Simulation summary

PET-OMat-S+D3(BJ) (machine-learned potential) gives C6H4F8N2O6 [P-1] an atomic volume of 11.4 A^3/atom. Experimentally, it has a volume of 11.69 Å³/atom (293 K, diffraction).